{"compound": "HfSn2GeO8", "space_group": "Cmm2", "system": "neutral Hf-on-Sn antisite defect (HfSn) (site 2 of 2), 24-atom host supercell", "method": "GGA-PBE", "theoretical largest eigenvalue gap in the neighborhood of the Fermi level [eV]": 2.392, "theoretical ε(lowest unoccupied) − ε(highest occupied) [eV]": 2.392}
{"compound": "wurtzite AlAs", "space_group": "P63mc", "system": "neutral As-on-Al antisite, 36-atom cell", "method": "HSE06@PBE", "theoretical largest eigenvalue gap in the neighborhood of the Fermi level [eV]": 1.052, "theoretical ε(lowest unoccupied) − ε(highest occupied) [eV]": 1.052, "expt.": "undoped AlAs (F-43m): band gap 2.16 eV"}
{"compound": "MgMnTi2O6", "space_group": "R3", "system": "neutral Mg-site vacancy (VMg), 40-atom host supercell", "method": "GGA-PBE", "theoretical largest eigenvalue gap in the neighborhood of the Fermi level [eV]": 0.779, "theoretical ε(lowest unoccupied) − ε(highest occupied) [eV]": 0.000}
{"compound": "alpha-quartz germanium dioxide", "space_group": "P3121", "system": "H-for-O substitution (HO), sublattice concentration 1/18", "method": "GGA-PBE", "theoretical largest eigenvalue gap in the neighborhood of the Fermi level [eV]": 2.134, "theoretical ε(lowest unoccupied) − ε(highest occupied) [eV]": 0.406, "expt.": "undoped GeO2 (hexagonal, quartz type, P3121): band gap 6.6 eV"}
{"compound": "AlBP2", "system": "atomically thin sheet", "method": "GGA-PBE", "theoretical largest eigenvalue gap in the neighborhood of the Fermi level [eV]": 1.655, "theoretical ε(lowest unoccupied) − ε(highest occupied) [eV]": 1.655}
{"compound": "bromargyrite (silver bromide)", "system": "neutral interstitial Ag (Ag_i), 32-atom host supercell", "method": "GFN1-xTB (tight binding)", "theoretical largest eigenvalue gap in the neighborhood of the Fermi level [eV]": 1.465, "theoretical ε(lowest unoccupied) − ε(highest occupied) [eV]": 0.000, "expt.": "undoped AgBr (Fm-3m): band gap 2.5 eV (powder, UV-vis diffuse reflectance)"}
{"compound": "strontium dialuminate", "space_group": "C2/c", "method": "HSE06@PBE", "theoretical largest eigenvalue gap in the neighborhood of the Fermi level [eV]": 5.588, "theoretical ε(lowest unoccupied) − ε(highest occupied) [eV]": 5.588, "expt.": "SrAl4O7 (C2/c): optical gap 5.11 eV (powder, doped with 15% Dy3+, combustion synthesis, UV absorption)"}
{"compound": "Cd2SSe", "space_group": "R3m", "system": "P substituting for Se (site 2 of 2), 12.5% P", "method": "GGA-PBEsol", "remark": "doubtful: the moment doesn't fit the electron count, so bands are partly filled on this k-mesh", "theoretical largest eigenvalue gap in the neighborhood of the Fermi level [eV]": 0.380, "theoretical ε(lowest unoccupied) − ε(highest occupied) [eV]": 0.000}